DFT results

Mg₃Zn₄O₇ (space group Cm, monoclinic) / DFT (PBEsol) / ΔE_f -2.00 eV atom⁻¹
ZrSe₂ (space group P6₃/mmc, hexagonal) / PBE+D3(BJ) / ΔE_f -1.19 eV atom⁻¹
Na2CdPb (space group F-43m) / DFT-LDA (remark: doubtful: it includes the strain energy of another functional's geometry) / ΔE_f -0.15 eV atom⁻¹
alpha-TiO (space group C2/m, monoclinic) / DFT (PBEsol) / ΔE_f -2.67 eV atom⁻¹ [lab value: formation enthalpy -542.7 kJ/mol (monoclinic, 298 K)]
ordered GeSe₀.₂₅S₀.₇₅ (space group R3m, rhombohedral) / DFT-LDA (remark: doubtful: it includes the strain energy of another functional's geometry) / ΔE_f -0.31 eV atom⁻¹
LaYP2O8 (space group I-4m2) / DFT (PBEsol) / ΔE_f -3.12 eV atom⁻¹
Bi₃Te₂Se (space group P3m1, trigonal) / PBE+D3(BJ) / ΔE_f -0.24 eV atom⁻¹
In₅NAs₄ (space group R3m, rhombohedral) / DFT (PBE) / ΔE_f -0.03 eV atom⁻¹
B20 PtAl (space group P2₁3, cubic) / DFT (PBEsol) / ΔE_f -1.06 eV atom⁻¹ [lab value: formation enthalpy -199.9 kJ/mol, or -1.036 eV/atom (quoted from the de Boer and Pretorius compilations)]
Cs3RbO2 (space group R-3m) / DFT (PBEsol) / ΔE_f -1.04 eV atom⁻¹
SrCaPd₂In (space group Cc, monoclinic) / SevenNet-0 (machine-learned potential) / ΔE_f -0.69 eV atom⁻¹
TaNbC2 (space group C2/m) / PET-MAD-S 1.6 (machine-learned potential) / ΔE_f -0.72 eV atom⁻¹
Na₃I₂Br (space group P6̄m2, hexagonal) / PBE+D3(BJ) (remark: doubtful: it includes the strain energy of another functional's geometry) / ΔE_f -1.71 eV atom⁻¹
Cs₃OI (space group P6₃/mmc, hexagonal) / DFT-LDA / ΔE_f -1.77 eV atom⁻¹
PdCo₂ (space group P6₃/mmc, hexagonal) / DFT (PBEsol) (remark: doubtful: it includes the strain energy of another functional's geometry) / ΔE_f 0.25 eV atom⁻¹
SiS2, sheet / PET-OMAD-S (machine-learned potential) / ΔE_f -0.67 eV atom⁻¹